Fe3Si in Fm-3m
functional: DFT-PBEsol
density of states within about 0.2 eV of the Fermi level: 0.893 states/eV per atom
mean Fermi velocity: 2.091 10⁵ m/s
spin polarisation near the Fermi level: 11.88 %
largest spin moment on one atom: 2.488 μB
measured: ordered moment = 1.35 μB (DO3 ordered, for Fe, polarized neutron diffraction)

Hf2CrN3 in Immm
functional: DFT (LDA)
magnetic moment: 0.35 μB/atom

KHBr2 in R-3m
functional: vdW-DF-cx
volume: 35.6 Å³/atom

α-Zn2V2O7
functional: DFT-HSE06
calculated smallest direct gap: 4.358 eV

Mo5Ru in P4/mmm
functional: OFR2
density of states within about 0.2 eV of the Fermi level: 1.034 states/eV per atom

ordered Si2.5Ge1.5C in R3m, under 4 GPa
functional: DFT-PBEsol
lowest optical phonon at the zone centre (negative if imaginary): 54.78 cm⁻¹

Sr2Ca2SbBiO in I4mm, -2% uniaxial strain parallel to [001]
functional: DFT-r2SCAN
lattice constant a: 4.830 Å
lattice constant c: 16.74 Å
density: 5.120 g/cm³
mean distance to the nearest neighbour: 2.764 Å
shortest distance from Sb to its first shell of neighbours: 3.278 Å
longest distance from Sb to its first shell of neighbours: 3.451 Å

PbSnSeTe in R-3m
functional: DFT-PBEsol
remark: doubtful: differences from other cells or methods may come from unequal k-meshes, smearings or other settings
lowest optical phonon at the zone centre (negative if imaginary): 34.60 cm⁻¹